{"compound": "WTiCSi", "space_group": "R3m, rhombohedral", "method": "MACE-MPA-0 (machine-learned potential)", "average volume per atom [Å³/atom]": 13}
{"compound": "Pr2NiTiO6", "space_group": "Fm-3m, cubic", "method": "MACE-MPA-0 (machine-learned potential)", "average volume per atom [Å³/atom]": 12}
{"compound": "ordered Ge0.1Si0.9", "space_group": "I-4m2, tetragonal", "system": "+1.6% uniaxial deformation along [100]", "method": "SevenNet-l3i5 (machine-learned potential)", "average volume per atom [Å³/atom]": 21}
{"compound": "γ-VH2", "space_group": "Fm-3m, cubic", "observed": "volume 6.49 Å³/atom (diffraction)", "method": "PBE", "average volume per atom [Å³/atom]": 6}
{"compound": "Ti3Nb2Al11", "space_group": "P4mm, tetragonal", "method": "PBE", "average volume per atom [Å³/atom]": 16}
{"compound": "Pt2Pd3Ge2Sn3", "space_group": "P3m1, trigonal", "system": "at 6 GPa", "method": "r2SCAN", "average volume per atom [Å³/atom]": 19}
{"compound": "CuGaSiO4", "space_group": "Cc, monoclinic", "system": "under biaxial strain of -1% in the (001) plane", "method": "r2SCAN", "average volume per atom [Å³/atom]": 11}
{"compound": "β-WSi2", "observed": "WSi2 (I4/mmm): volume 13.48 Å³/atom (diffraction)", "method": "SevenNet-l3i5 (machine-learned potential)", "average volume per atom [Å³/atom]": 14}
{"compound": "BaAl2SnO6", "space_group": "P4/mmm, tetragonal", "method": "PBE", "average volume per atom [Å³/atom]": 11}
{"compound": "Pd6GeSi2", "space_group": "P-6", "system": "-2.25% uniaxial strain along [0001]", "method": "PBE", "average volume per atom [Å³/atom]": 15}
{"compound": "PbAl", "space_group": "R-3m", "method": "EAM (force field)", "average volume per atom [Å³/atom]": 25}
{"compound": "TaPbSe2", "space_group": "P-6m2, hexagonal", "system": "at 3 GPa", "observed": "TaPbSe2 (P-6m2) at ambient pressure: volume 23.96 Å³/atom (diffraction)", "method": "r2SCAN", "average volume per atom [Å³/atom]": 24}
{"compound": "Ba2AlTaSe6", "space_group": "P4/mmm, tetragonal", "system": "at 2 GPa", "method": "PBE", "average volume per atom [Å³/atom]": 26}
{"compound": "YSc2N3", "space_group": "P-3m1, trigonal", "system": "under biaxial strain of -1.5% in the (0001) plane", "method": "PBEsol", "average volume per atom [Å³/atom]": 12}
{"compound": "CuGaOTe", "space_group": "P3m1, trigonal", "system": "at 1.5 GPa", "method": "PBE", "average volume per atom [Å³/atom]": 19}
{"compound": "Mg3ScAg4", "space_group": "P4/mmm, tetragonal", "system": "P4/mmm chemical order, 33% hetero-pairs", "method": "LDA", "average volume per atom [Å³/atom]": 17}
{"compound": "wurtzite CdS", "space_group": "P63mc, hexagonal", "system": "at 2 GPa", "observed": "CdS (P63mc) at ambient pressure: volume 25.12 Å³/atom (diffraction)", "method": "PBEsol", "average volume per atom [Å³/atom]": 24}
{"compound": "zinc-blende InAs", "space_group": "F-43m, cubic", "system": "+1% uniaxial deformation along [001]", "observed": "unstrained InAs (F-43m): volume 27.79 Å³/atom (diffraction)", "method": "PET-OMAD-S (machine-learned potential)", "average volume per atom [Å³/atom]": 28}
{"compound": "SrAl2Si2", "space_group": "P-3m1, trigonal", "system": "under biaxial strain of -1.5% in the (0001) plane", "method": "PET-MAD-S 1.6 (machine-learned potential)", "average volume per atom [Å³/atom]": 22}
{"compound": "Na2SnPbI6", "space_group": "P4/mmm, tetragonal", "system": "at 3 GPa", "method": "PBEsol", "average volume per atom [Å³/atom]": 41}
{"compound": "MgZnPI", "space_group": "P3m1, trigonal", "method": "PBE", "average volume per atom [Å³/atom]": 29}
{"compound": "Ga4SbAs3", "space_group": "P3m1", "method": "PBEsol", "average volume per atom [Å³/atom]": 24}
{"compound": "Fe2CoNi", "space_group": "Pmm2, orthorhombic", "method": "SevenNet-0 (machine-learned potential)", "average volume per atom [Å³/atom]": 11}
{"compound": "La3ScO6", "space_group": "Pm, monoclinic", "method": "r2SCAN", "average volume per atom [Å³/atom]": 16}